Simulation summary

## monoclinic Sn₃Ba₂O₈ (space group C2/m, No. 12)
DFT (PBEsol) results
volume: 16.1 A^3/atom

## Ti4Ni3Ag5Al4 (space group P-43m)
r²SCAN+rVV10 results
volume: 14.8 A^3/atom

## monoclinic RbO₃ (space group P2₁/c, No. 14)
PET-MAD-S 1.6 (machine-learned potential) results
volume: 17.4 A^3/atom

## Ni4ZnAl3 (space group P4/mmm)
DFT (PBEsol) results
volume: 11.7 A^3/atom

## tetragonal Al₂Cu₂Ca (space group I4/mmm, No. 139)
DFT (PBEsol) results
volume: 17.5 A^3/atom

## cubic GaCuHf₂ (space group Fm-3m, No. 225)
SevenNet-l3i5 (machine-learned potential) results
volume: 17.7 A^3/atom

## tetragonal Au₂Sr₂Sb (space group P4/mbm, No. 127)
r²SCAN+SOC results
volume: 27.5 A^3/atom

## tetragonal PtFeHf₄ (space group P4/mcc, No. 124)
r²SCAN+rVV10 results
volume: 18.8 A^3/atom

## HfTi4W (space group Cmmm)
DFT (PBEsol) results
volume: 17.3 A^3/atom

## orthorhombic PdRb₂Br₂ClI (space group Amm2, No. 38)
LAK results
volume: 37.9 A^3/atom

## zircon-type VScO₄
PET-MAD-S 1.6 (machine-learned potential) results
volume: 11.8 A^3/atom
expt.: volume = 11.72 Å³/atom (diffraction)

## rhombohedral Ru₂Ba₆N₆O (space group R-3, No. 148)
SevenNet-0 (machine-learned potential) results
volume: 22.4 A^3/atom

## TiNbTa8Mo2 (space group P-1)
PET-OMat-S (machine-learned potential) results
volume: 17.7 A^3/atom

## Fe3Si (space group Fm-3m)
r2SCAN meta-GGA results
remark: doubtful
volume: 11.1 A^3/atom
expt.: volume = 11.24 Å³/atom (diffraction)

## monoclinic Zn₂Cd₃Te₄Se (space group Cm, No. 8)
PET-MAD-S 1.6 (machine-learned potential) results
volume: 31.0 A^3/atom

## trigonal Ni₃PdPt₂ (space group P3m1, No. 156)
EAM (force field) results
volume: 13.1 A^3/atom